DFT results

potassium ozonide (I4/mcm) by PBE+D4 (remark: doubtful) -> average DOS within approximately ±0.4 eV of the Fermi level 0.660 states/eV per atom
CdMgZn2S3Se (Cm) by PET-OMAD-S (machine-learned potential) -> volume 22.1 A^3/atom
niobium by DFT (LDA) -> average DOS within approximately ±0.2 eV of the Fermi level 1.454 states/eV per atom, avg. Fermi velocity v<sub>F</sub> 5.821 10⁵ m/s
Ru4Co2CuNiAl4 (C2/m) by LAK -> net spin moment 0.36 μ_B/atom
Ga<sub>2</sub>AlN<sub>2</sub>P (Cm) by SCAN -> calculated E<sub>LUMO</sub> − E<sub>HOMO</sub> 0.027 eV
Cd<sub>2</sub>SSe (R-3m), I<sub>Se</sub>, 1 out of 7 by DFT-PBE -> unit cell dimension a 4.006 angstrom, c-axis length 19.66 angstrom, doped-site bond distance d<sub>avg</sub>, averaged over the 6 nearest neighbours 3.079 angstrom, relative variation of the volume per atom 2.382 %
aluminum nitride (Fm-3m) by DFT (LDA) (remark: doubtful: it includes the strain energy of another functional's geometry) -> E<sub>form</sub> -1.86 eV/atom [experimental value: AlN (P63mc): formation enthalpy = -76.5 kcal/mol (298 K)]
CdZn<sub>2</sub>S<sub>2</sub>Se (P3m1), O<sub>i</sub><sup>0</sup>, 24-atom host supercell, chemical potentials taken from the elemental phases by DFT-PBE -> ΔE<sub>f</sub> -0.17 eV
Al<sub>2</sub>In<sub>2</sub>GaP<sub>5</sub> (Pm) by GFN1-xTB (tight binding) -> excess enthalpy over a mechanical mixture of R3m In<sub>4</sub>GaP<sub>5</sub> and R3m Al<sub>4</sub>GaP<sub>5</sub> -149.4 meV atom⁻¹
CdMnCl<sub>4</sub> (P2/m) by DFT (LDA) -> net spin moment 0.83 μ_B/atom
Fe<sub>5</sub>Co<sub>2</sub>Ni<sub>3</sub> (P2/m) by EAM (force field) -> frequency of the lowest Γ-point optical mode (negative values denote imaginary frequencies) 63.97 1/cm
In<sub>3</sub>Al<sub>2</sub>As<sub>5</sub> (R3m) by PET-MAD-S 1.6 (machine-learned potential) -> volume 26.1 A^3/atom
RuCuAl<sub>4</sub> (P4/mmm), Ru<sub>Cu</sub><sup>0</sup>, 24 atoms per supercell by DFT-PBEsol -> average DOS within approximately ±0.4 eV of the Fermi level 0.342 states/eV per atom
Cs2O (R-3m), (11-20) surface, 10.6 Å film by DFT-PBE -> calculated E<sub>g</sub> 0.54 eV [experimental value: bulk Cs2O (R-3m): band gap = 2.0 eV]
MoSTe (P63mc), sheet, 2 layers by PBE+D3(BJ) -> cleavage energy E<sub>cl</sub> 0.81 J m-2
Mg<sub>4</sub>ZnO<sub>5</sub> (Immm) by DFT-PBE -> volume 9.7 A^3/atom
Ti<sub>2</sub>Mo<sub>2</sub>CN (I-4m2) by DFT-PBEsol -> unit cell dimension a 4.200 angstrom, c-axis length 8.423 angstrom
RbKPtCl<sub>6</sub> (F-43m) by SCAN -> calculated E<sub>g</sub> 2.25 eV
GeSi2O6 (C2), Ga substituting for Si, 1 in 8 by DFT-PBEsol -> cell spin magnetic moment 1 μ_B, largest single-site spin moment (m<sub>max</sub>) 0.144 μ_B
titanium nitride, (001)-oriented surface, film 16.8 angstroms in thickness by RPBE -> work function Φ 2.70 eV [experimental value: TiN (Fm-3m): work function = 3.74 eV]
cadmium selenide, (10-10)-oriented film, ca. 8 Å thick by DFT-HSE06 -> calculated smallest direct gap 2.192 eV
Zn<sub>6</sub>P<sub>3</sub>I<sub>2</sub>Br (P31m) by DFT (LDA) -> effective mass of electrons 0.18 m_e
MgCdF<sub>4</sub> (Cmmm), (100)-oriented surface, film 7.0 angstroms in thickness by DFT-PBEsol -> E<sub>vac</sub> − E<sub>CBM</sub> 4.71 eV
orthorhombic tridymite (silica) (C222<sub>1</sub>) by DFT-HSE06 -> calculated smallest direct gap 7.340 eV [experimental value: SiO2 (P42/mnm): optical gap = 8.75 eV (single crystal, 290 K, optical absorption threshold)]
SnBiInTe4 (R3m) by rev-vdW-DF2 -> volume 32.6 A^3/atom
HfZrS<sub>4</sub> (C2/m), nanosheet, 2 ML by rev-vdW-DF2 -> E<sub>vac</sub> − E<sub>CBM</sub> 5.52 eV
TaV (Cmmm), (100)-oriented surface, film 8.0 angstroms in thickness by MACE-MPA-0 (machine-learned potential) -> surface energy γ 2.52 J m-2
tetragonal lanthanum vanadate (I4<sub>1</sub>/amd) by DFT (LDA) -> E<sub>form</sub> -3.28 eV/atom
SiGe<sub>5</sub>C<sub>6</sub> (P31m), (10-10)-oriented surface, film 4.8 angstroms in thickness by DFT-PBEsol -> E<sub>vac</sub> − E<sub>CBM</sub> 4.72 eV
In<sub>5</sub>Ga<sub>2</sub>P<sub>7</sub> (Cm), v<sub>P</sub><sup>0</sup> (site 1 of 4), 28 atoms per supercell by DFT-PBEsol -> mean radial displacement of the defect's first coordination shell (positive outward) -0.171 angstrom, greatest distance moved by any host atom 0.496 angstrom
In2AlP3 (Cc), (010) surface, 6.1 Å film by DFT-PBEsol -> surface energy γ 0.87 J m-2
TaNb<sub>3</sub>N<sub>4</sub> (Imm2) by DFT-r2SCAN -> average DOS within approximately ±0.4 eV of the Fermi level 0.171 states/eV per atom